First-principles data

Experimentally, PtSi (Pnma) has a formation enthalpy of -120 kJ/mol, or -0.62 eV/atom (298.15 K). Calculations on platinum silicide in P63mc with r2SCAN (remark: doubtful: it includes the strain energy of another functional's geometry) yield an E_form of -0.41 eV per atom.
With revTPSS, we obtain for ordered PbGe0.5Sn0.5 in P3m1 (at 4 gigapascals) a volume of 32.1 Å³ per atom.
With SCAN, we obtain for Ti4PdPt3Sn4 in P-43m (sheared by +6.75% between the [110] and [001] axes) a direction-averaged hole mass mh (harmonic mean) of 0.734 m_e.
Calculations on Y2ScAlO6 in P-6m2 (at 6 gigapascals) with PBEsol yield a static εr of 17.3.
Calculations on B2NAs in P-6m2 with LDA yield an E_form of 0.63 eV per atom.
With MACE-MPA-0 (machine-learned potential), we obtain for TaHfSi2 in R-3m an elastic constant C44 of 115.8 GPa, a polycrystalline Poisson's ratio ν (Hill average) of 0.268, a polycrystalline longitudinal sound velocity of 4.680 km s⁻¹, a S-wave velocity of the polycrystalline material of 2.634 km s⁻¹ and a θD^el of 334.8 K.
With r2SCAN+rVV10, we obtain for Ta2V3CN4 in P3m1 a N(E) within ~0.2 eV of EF of 0.344 states/eV per atom.
Calculations on Sc2GaAlO6 in Cm (at 2.5 GPa) with PBE yield an a-axis lattice constant of 12.16 angstrom, a unit-cell parameter b of 3.176 angstrom, a cell parameter along the c axis of 5.800 angstrom, a ρ of 4.210 g/cm3, a mean nearest-neighbor separation of 1.905 angstrom and a shortest bond length from Sc to its first coordination sphere of 1.991 angstrom.
With PBE, we obtain for a two-dimensional crystal of ZnSnO2 an E_vac − E_CBM of 2.74 eV.
In the lab, InP0.4As0.6 (alloy, F-43m) shows a band gap of 0.79 eV (film, 77 K, photoluminescence). Calculations on ordered InP0.4As0.6 in R3m with RPBE yield a theoretical band gap Eg of 0.00 eV.
With PBE, we obtain for HgPb2TeO6 in Fm-3m a volume of 15.0 Å³ per atom.
Measurements on GaSb (F-43m) find a shear modulus of 34 GPa (polycrystal, 298 K), a Young's modulus of 85 GPa (polycrystal, 298 K), a C11 of 89.7 GPa (302 K, ultrasonic pulse-echo), a C12 of 40.33 GPa (cubic, single crystal, 298 K), a C44 of 43.2 GPa (cubic) and a Poisson's ratio of 0.31 (zincblende). With LDA, we obtain for zinc-blende gallium antimonide a Hill shear modulus of 33.37 GPa, a modulus of elasticity (Hill average) of 83.48 GPa, an elastic constant C11 of 87.06 GPa, an elastic constant C12 of 40.21 GPa, an elastic constant C44 of 42.31 GPa and a polycrystalline Poisson's ratio ν (Hill average) of 0.251.